[PBEsol] SSeTi, isolated sheet: E_form = -1.24 eV atom⁻¹
[PET-OMat-S (machine-learned potential)] marcasite-type As2Co: atomic volume = 15.6 Å³/atom; vs expt.: As2Co (P21/c): volume = 15.42 Å³/atom (diffraction)
[r2SCAN] Ti4Co7Ge3Si3 [R3m], -2% biaxial strain in the (0001) plane: mean in-plane stress (negative in compression) = -9.289 GPa
[PBE] ordered Sn0.75Si0.25O2 [#148]: conduction-band effective mass = 0.15 m0